Calculated properties

compound & symmetry & system & method & remark & result & measured \\
\hline
Mo2SiGe3 & Pm & +1% biaxial strain in the (001) plane & r2SCAN & - & mean atomic volume 15.5 A^3/atom & - \\
tetragonal rutile SnO2 & - & biaxially strained by +0.75% in the (110) plane & LDA & - & mean atomic volume 12.3 A^3/atom & unstrained SnO2 (P42/mnm): volume = 11.92 Å³/atom (diffraction) \\
Bi2Te3 & - & 2D slab, uniaxial Δa/a0 = +3% at fixed transverse dimensions, with a the shortest lattice vector & PW91 & - & computed minimum direct band gap 1.111 eV & - \\
ordered Mo0.75W0.25S1.25Se0.75 & P3m1, No. 156 & biaxially strained by +1.6% in the (0001) plane & r2SCAN+rVV10 & - & computed bandgap 0.64 eV & - \\
Pd3P2S8 & P-3m1 & +3% uniaxial strain along [1-100] & rev-vdW-DF2 & - & computed bandgap 1.26 eV & Pd3P2S8 (P-3m1): optical gap = 2.0 eV (roughly, at 300 K, from a Tauc plot of transmittance, on an exfoliated single crystal) \\
O3-NaRhO2 & - & - & PBEsol & - & static relative permittivity 10.3 & - \\
SnGe2Te3 & I4/mmm, No. 139 & - & PET-OMat-S (machine-learned potential) & - & mean atomic volume 29.1 A^3/atom & - \\
low cristobalite (SiO2) & - & - & PBEsol & doubtful: it includes the strain energy of another functional's geometry & formation energy per atom -2.86 eV/atom & formation enthalpy = -909 kJ/mol (α-cristobalite, 298 K) \\
KBiTi2O6 & Amm2 & - & PBEsol & - & computed minimum direct band gap 2.841 eV & K0.5Bi0.5TiO3 (alloy, P4mm): optical gap = 3.01 eV (ceramic, direct, (αhν)^2 plot, UV-visible Tauc plot) \\
HfTiN & Pmn21, No. 31 & +3.6% [010] uniaxial strain & PBE & doubtful: the average over energy may be far from the value at the Fermi level itself, and can even change the other way & density of states N(E) averaged over approximately EF ± 0.2 eV 0.503 states/eV per atom & - \\
TlCl & Cmcm, No. 63 & biaxially strained by +1% in the (100) plane & PBE & doubtful & conduction-band effective mass 0.33 m_0 & unstrained TlCl (Pm-3m): electron mass = 0.56 m_e (polaron mass, cyclotron resonance) \\
ZrN & Fm-3m, No. 225 & in the NbN lattice & r2SCAN & - & density of states N(E) averaged over approximately EF ± 0.2 eV 0.285 states/eV per atom; average electron speed at the Fermi level 11.47 10⁵ m/s & - \\